DFT results

Calculations on a neutral Cd vacancy in defect chalcopyrite CdGa2Te4 (I-4) (35-atom cell) with PBEsol (remark: doubtful) yield a total spin moment per cell of 0.239 μ_B and a maximum local spin moment of 0.020 μ_B.
Calculations on Al2SiO5 (Pnnm) with PBE yield a calculated largest eigenvalue gap in the neighborhood of the Fermi level of 4.838 eV and a calculated E_gap (HOMO-LUMO) of 4.838 eV. In the lab, it shows a band gap of 9.2 eV (andalusite, 300 K, normal-incidence specular reflectance).
With LDA, we obtain for the neutral cadmium vacancy (V_Cd) (site 2 of 2) in Cd2HgZn3Te6 (P3m1) (36-atom supercell) (remark: doubtful) a total spin moment per cell of 0.461 μ_B and a maximum local spin moment of 0.103 μ_B.
Calculations on a B6N3AsP2(10-10) slab (P31m) (film thickness 4.3 Å) with LDA yield a calculated VBM–CBM gap of 0.00 eV.
With PBEsol, we obtain for iodine replacing selenium (I_Se) in ordered PbS0.5Se0.5 (R-3m) (substituted fraction x = 1/7) (remark: doubtful: it includes the strain energy of another functional's geometry) a substitution energy of -0.12 eV.
With PBE, we obtain for the neutral sulfur vacancy (V_S) in Pb2CdS2Se (P-3m1) (24-atom supercell, referenced to the pure elements) (remark: doubtful: it includes the strain energy of another functional's geometry) a formation energy E_f of 1.94 eV.
Calculations on a neutral B interstitial in BN (P-6m2) (under -3% of biaxial strain in the (0001) plane, 36-atom cell) with HSE06@PBE yield a calculated E_gap (HOMO-LUMO) of 1.895 eV, a total spin moment per cell of 1 μ_B and a maximum local spin moment of 0.133 μ_B.
Calculations on vanadium replacing zirconium in ordered Zr0.5Ti0.5O2 (P2/c) (substituted fraction x = 1/6) with PBEsol yield a unit-cell parameter a of 5.457 Å, a length of lattice vector b of 5.468 Å, a lattice constant c of 5.700 Å, an average of the 6 shortest interatomic distances from the doping site of 1.958 Å and a relative change in mean atomic volume of -1.910 %.
Calculations on a NiAl(10-10) slab (R-3m) (film thickness 4.7 Å) with PBE yield a workfunction of 4.49 eV. Experimentally, NiAl (Pm-3m) has a work function of 4.8 eV (single crystal, (110) face).
Calculations on a Ge-I(111) slab (H-capped slab of thickness 16.6 Å) with LDA yield a valence band maximum below the vacuum level of 3.90 eV.
With LDA, we obtain for Te substituting for As in InAs (Cmc21) (under +1.2% of biaxial strain in the (11-20) plane, 25% Te) a calculated E_gap (HOMO-LUMO) of 0.000 eV.
Calculations on a neutral Pb vacancy in PdPb2 (I4/mcm) (24-atom cell) with r2SCAN yield an average outward movement of the atoms coordinating the defect site of -0.029 Å and a largest host-atom relaxation distance of 0.225 Å.